{"compound": "Ba5Ga5Pb", "space_group": "P-6m2", "method": "r2SCAN", "volume [Å3/atom]": 31}
{"compound": "rhombohedral rubidium hexafluorotantalate", "space_group": "R-3, no. 148", "method": "r2SCAN", "volume [Å3/atom]": 16}
{"compound": "triclinic Al2Ga3SiSb4", "space_group": "P1, no. 1", "method": "r2SCAN", "volume [Å3/atom]": 28}
{"compound": "cubic In5CuSe8", "space_group": "F-43m, no. 216", "method": "r2SCAN", "volume [Å3/atom]": 26}
{"compound": "monoclinic VNaK2O4", "space_group": "P21/m, no. 11", "method": "r2SCAN", "volume [Å3/atom]": 16}
{"compound": "orthorhombic HgNaPO4", "space_group": "Cmcm, no. 63", "method": "r2SCAN", "volume [Å3/atom]": 13}
{"compound": "hexagonal AlNb2B3", "space_group": "P6/mmm, no. 191", "method": "LDA", "volume [Å3/atom]": 11}
{"compound": "tetragonal TlKCl4", "space_group": "I41/a, no. 88", "method": "r2SCAN+rVV10", "volume [Å3/atom]": 29, "measured": "volume = 30.33 Å³/atom (diffraction)"}
{"compound": "trigonal Bi2PtPd", "space_group": "P-3m1, no. 164", "method": "r2SCAN", "volume [Å3/atom]": 23}
{"compound": "monoclinic Bi2Pd", "method": "r2SCAN+rVV10", "volume [Å3/atom]": 25, "measured": "volume = 24.95 Å³/atom (diffraction)"}
{"compound": "TlBH4", "space_group": "P42/nmc", "method": "r2SCAN", "volume [Å3/atom]": 13}
{"compound": "orthorhombic ZnCu2SiTe4", "space_group": "Pmn21, no. 31", "method": "r2SCAN", "volume [Å3/atom]": 27}
{"compound": "infinite-layer FeSrO2", "method": "r2SCAN+rVV10", "volume [Å3/atom]": 14, "measured": "volume = 13.84 Å³/atom (diffraction)"}
{"compound": "MgBe2As2", "space_group": "P-3m1", "method": "HSE06", "volume [Å3/atom]": 16}
{"compound": "monoclinic Ga2Be2Te5", "space_group": "C2, no. 5", "method": "r2SCAN", "volume [Å3/atom]": 28}
{"compound": "tetragonal silver tetrachloroaluminate", "space_group": "I-42m, no. 121", "method": "r2SCAN+rVV10", "volume [Å3/atom]": 25}